Simulation summary

HSE06 run on titanium tantalum oxide (Ti3TaO8) (space group P1) finished: calculated energy gap = 1.49 eV
r2SCAN run on AsCuGeZr (space group P4/nmm) finished: calculated energy gap = 0.00 eV
r2SCAN+U run on BNa3O7PV (space group P2_1/m) finished: calculated energy gap = 1.67 eV
HSE06 run on lead technetium fluoride (Pb2TcF8) (space group C2/m) finished: calculated energy gap = 4.20 eV
HSE06 run on bismuth indium selenide (BiIn2Se4) (space group I4/m) finished: calculated energy gap = 1.53 eV
HSE06 run on barium neodymium ruthenium oxide (Ba3NdRu2O9) (space group P6_3/mmc) (remark: 4f levels left out) finished: calculated energy gap = 1.46 eV
r2SCAN run on intermetallic La2Mg2Co (space group P4/mmm) finished: calculated energy gap = 0.00 eV
HSE06 run on Cl2I2MgRb2 (space group I4/mmm) finished: calculated energy gap = 4.65 eV
HSE06 run on zinc cobalt iron oxide (ZnCoFe4O8) (space group F-43m) finished: calculated energy gap = 1.88 eV [expt.: ZnCoFe4O8 (alloy, Fd-3m): band gap = 1.31 eV (diffuse reflectance)]
r2SCAN+rVV10 run on AuInS2 (space group P21) finished: calculated energy gap = 1.01 eV
r2SCAN run on BiP5 (space group P21/m) finished: calculated energy gap = 0.00 eV
HSE06 run on calcium nickel silicide (CaNiSi) (space group P2_13) finished: calculated energy gap = 0.00 eV